Calculated properties

Crystal & Space group & Case & Functional & Computed bandgap energy [eV] & lab value \\
\hline
monoclinic Al$_6$PSb$_3$As$_2$ & Pm & - & HSE06@PBE & 1.27 & - \\
hexagonal BP & P-6m2 & ultrathin sheet, 2 layers & HSE06@PBE & 1.13 & bulk BP (adamantine, F-43m): band gap = 2.0 eV (300 K) \\
rhombohedral ScSbSeTe$_2$ & R3m & ultrathin sheet, 2 layers & HSE03 & 0.64 & - \\
La2Pd2Pt2Ga3Al3 & P-3m1 & - & DFT (PBEsol) & 0.00 & - \\
hexagonal Mg$_3$Al & P6$_3$/mmc & - & revPBE+D3(BJ) & 0.00 & - \\
Rh2O3(II)-type In$_2$O$_3$ & - & - & DFT (PBE) & 0.74 & In2O3 (bixbyite): band gap = 2.7 eV (approximate, at zone centre, ARPES) \\
stishovite (SiO2) & P42/mnm & - & HSE06@PBE & 7.16 & optical gap = 8.75 eV (single crystal, 290 K, optical absorption threshold) \\
trigonal ordered Mg$_{0.5}$Zn$_{0.5}$O & P3m1 & - & HSE06 hybrid DFT & 3.34 & Mg0.5Zn0.5O (alloy, P63mc): band gap = 4.5 eV (film) \\
2H-SiC & P6$_3$mc & (10-10) slab, 8.0 Å film, hydrogen-capped & HSE06@PBE & 3.99 & bulk SiC (2H, P63mc): band gap = 3.3 eV \\
orthorhombic HfZrC & Pmn2$_1$ & (100) slab, 5.0 Å film & r2SCAN meta-GGA & 0.00 & - \\
rhombohedral Al$_2$NP & R-3m & (11-20) slab, 6.3 Å film & DFT (PBEsol) & 0.00 & - \\
alpha-V2O5 & Pmmn & (010) surface, 17.5 Å film & HSE06 hybrid DFT & 2.39 & bulk V2O5 (Pmmn): band gap = 2.23 eV \\